Calculated properties

| crystal | space group | system | method | remark | calculated minimum direct band gap [eV] | expt. |
|---|---|---|---|---|---|---|
| calcite-type cadmium(II) carbonate | - | (10-10) biaxial strain, ε = +1.5% | DFT-r2SCAN | - | 4.268 | - |
| cubic BaTiO3 | Pm-3m | - | GW (G0W0 from PBEsol) | - | 3.310 | band gap 3.41 eV (thermal gap from high-temperature equilibrium conductivity (above 600 C), conductivity minimum vs PO2) |
| alpha-trilithium nitride | - | - | DFT (LDA) | - | 1.367 | - |
| Mg2OsH6 | Fm-3m, No. 225 | (111) biaxial strain, ε = +1.5% | DFT-r2SCAN | - | 3.739 | - |
| SiGe5N8 | Pm, No. 6 | (001) biaxial strain, ε = -0.8% | PBE+D3(BJ) | - | 2.666 | - |
| tetragonal lead(II) titanate | - | (100) biaxial strain, ε = +1.2% | GW (G0W0 from PBE) | - | 4.319 | - |
| barium tritelluride | P-421m, No. 113 | - | HSE06@PBE | - | 1.072 | - |
| In2Ga2PSbAs2 | C2 | at 4 GPa | HSEsol | - | 0.894 | - |
| KLuSn2O6 | P4/mmm, No. 123 | - | PBE+D3(BJ) | - | 1.560 | - |
| Cd3ZnS4 | P-43m | +1% biaxial strain in the (001) plane | DFT-PBEsol | - | 1.145 | - |
| LiAlW2O8 | P2, No. 3 | -2.25% biaxial strain in (100), no Poisson relaxation | HSE06@PBE | - | 5.026 | - |
| CsKClI | R3m | - | HSE06@PBE | - | 4.710 | - |
| GeSiO4 | P321, No. 150 | at 3 gigapascals | DFT-PBEsol | - | 4.071 | - |
| CsNbWO6 | Imma, No. 74 | (100) biaxial strain, ε = +3% | DFT-PBEsol | - | 2.888 | - |
| zirconium(IV) selenide | - | sheet, uniaxial strain of -2.4% parallel to the shortest primitive vector | PBE0@PBE | - | 2.510 | - |
| HfTiBr5Cl3 | P1, No. 1 | (001) biaxial strain, ε = +3% | PBE+D3(BJ) | - | 1.742 | - |
| SrTaNO2 | Ama2 | - | HSE06+D3(BJ) | - | 2.302 | SrTaNO2 (tetragonal perovskite, I4/mcm): band gap 2.1 eV (powder, diffuse reflectance) |
| HfZrSe4 | P-3m1 | - | DFT-r2SCAN | - | 1.255 | - |
| Li2TaNbO6 | R3 | at 4 GPa | HSE06@PBE | - | 5.687 | - |
| InGaAs2 | P3m1, No. 156 | - | r2SCANh | - | 0.535 | Ga0.5In0.5As (alloy, F-43m): band gap 0.75 eV |
| TlNaCl2 | R-3m, No. 166 | - | HSE06@PBE | - | 4.396 | - |
| SnSiO4 | P-3m1 | - | PBE0 | - | 4.241 | - |
| Sc2AlN3 | P-3m1, No. 164 | [1-100] axis strained by +3%, remaining dimensions unchanged | DFT (LDA) | - | 1.724 | - |
| NaOH | P21/m | - | GW (G0W0 from PBEsol) | - | 6.258 | - |
| vacancy-ordered double perovskite Cs2TeCl6 | Fm-3m | - | DFT-PBE | - | 2.834 | - |
| CdZnS2 | R3m, No. 160 | - | DFT-PBEsol | - | 1.266 | - |
| 2H-CuGaO2 | P63/mmc | -0.8% biaxial strain in the (0001) plane | HSE06+D3(BJ) | - | 3.570 | CuGaO2 (Pna21): optical gap 1.47 eV (at an unstated temperature, by diffuse reflectance, on a powder) |
| Li2PdBr4 | P4/mmm | - | DFT-PBEsol | - | 0.626 | - |
| caesium silver indium chloride double perovskite | - | at 1 gigapascals | WC | - | 0.821 | - |
| MgSnZn4O6 | P3m1, No. 156 | - | DFT-PBEsol | doubtful: the gap is so narrow that the bands may be crossed or inverted | 0.563 | - |
| SnSi3O8 | C2/m, No. 12 | at 3 gigapascals | DFT-HSE06 | - | 5.464 | - |
| In7AlN8 | P-42m, No. 111 | - | DFT-r2SCAN | - | 0.320 | - |